- orthorhombic Ti3SiO8 (Cmmm), keeping the Sn3SiO8 lattice: PBE0 theoretical smallest valence-to-conduction band gap at the same k-point 3.669 eV
- Cd2Hg2Cl3I5 (Pmm2), +3% biaxial strain in the (001) plane: HSE06@PBE theoretical smallest valence-to-conduction band gap at the same k-point 2.042 eV
- chalcopyrite GaCuS2, initially I-42d: GGA-PBE theoretical smallest valence-to-conduction band gap at the same k-point 0.679 eV [expt.: band gap = 2.33 eV]
- trigonal Cd2CaAs2 (P-3m1): HSE06@PBE theoretical smallest valence-to-conduction band gap at the same k-point 0.810 eV
- PtSe2, ultrathin sheet, ΔL/L_0 = +2.4% along the in-plane direction orthogonal to a shortest lattice vector, other dimensions clamped: HSE theoretical smallest valence-to-conduction band gap at the same k-point 2.016 eV
- trigonal ordered In0.5Ga0.5S0.375Se0.625 (P3m1), applied [1-100]–[0001] shear of +4.5%: PBE+D3(BJ) theoretical smallest valence-to-conduction band gap at the same k-point 0.588 eV
- trigonal ordered Ga0.75Al0.25Te0.125Se0.875 (P3m1): PBE+D3(BJ) theoretical smallest valence-to-conduction band gap at the same k-point 0.590 eV
- hexagonal ordered KBeAs0.5P0.5 (P-6m2): HSE06@PBE theoretical smallest valence-to-conduction band gap at the same k-point 1.781 eV
- rock-salt NaCl (Fm-3m), uniaxial strain ε = +1% along [001]: GW (G0W0 from PBEsol) theoretical smallest valence-to-conduction band gap at the same k-point 7.964 eV [expt.: unstrained NaCl (NaCl structure, Fm-3m): band gap = 8.6 eV]
- SnSeS (P1): HSEsol theoretical smallest valence-to-conduction band gap at the same k-point 1.600 eV
- tetragonal Ti2LaKO6 (P4/mmm): r2SCAN+rVV10 theoretical smallest valence-to-conduction band gap at the same k-point 2.513 eV
- monoclinic Zn4Cd2PbSnTe8 (Pm), under biaxial strain of +2.4% in the (010) plane, other dimensions fixed: HSE06@PBE theoretical smallest valence-to-conduction band gap at the same k-point 1.837 eV
- Pb5STe4 (I4/mmm), -0.75% biaxial strain in the (001) plane: GGA-PBE theoretical smallest valence-to-conduction band gap at the same k-point 0.445 eV
- trigonal Na3BrI2 (P-3m1), under biaxial strain of +3% in the (0001) plane, other dimensions fixed: PBE0@PBE theoretical smallest valence-to-conduction band gap at the same k-point 4.982 eV
- cubic Y4As2Te3 (P-43m): GGA-PBE (remark: doubtful: the gap is so narrow that the bands may be crossed or inverted) theoretical smallest valence-to-conduction band gap at the same k-point 0.098 eV
- hexagonal ordered W0.5Mo0.5S2 (P-6m2): r2SCAN+rVV10 theoretical smallest valence-to-conduction band gap at the same k-point 1.624 eV [expt.: W0.5Mo0.5S2 (alloy, 2H, P63/mmc): smallest direct gap = 1.94 eV (80 K, reflectance spectroscopy)]
- tetragonal NbYBa2O6 (P4/mmm): HSE06@PBE theoretical smallest valence-to-conduction band gap at the same k-point 2.240 eV [expt.: NbYBa2O6 (Fm-3m): band gap = 3.8 eV (powder, diffuse reflectance)]
- 14H-SiC, uniaxial strain ε = +1.6% along [11-20]: r²SCAN theoretical smallest valence-to-conduction band gap at the same k-point 3.307 eV [expt.: unstrained SiC (3C, F-43m): smallest direct gap = 6.0 eV (298 K)]
- alpha-AlLiO2, under biaxial strain of +0.5% in the (11-20) plane: SCAN theoretical smallest valence-to-conduction band gap at the same k-point 7.747 eV
- alpha-AlPO4, uniaxial strain ε = +1.5% along [11-20]: LDA theoretical smallest valence-to-conduction band gap at the same k-point 5.853 eV
- GeSi5 (Imm2), +2% uniaxial strain along [001]: HSE06@PBE theoretical smallest valence-to-conduction band gap at the same k-point 1.707 eV
- orthorhombic CaSrGe (Pnma): GGA-PBE theoretical smallest valence-to-conduction band gap at the same k-point 0.475 eV
- trigonal MoPtTeO8 (P3m1), keeping the ZrMoTeO8 lattice: HSE06@PBE theoretical smallest valence-to-conduction band gap at the same k-point 2.456 eV
- trigonal ordered GaTe0.5Se0.25S0.25 (P3m1): HSE06@PBE theoretical smallest valence-to-conduction band gap at the same k-point 0.634 eV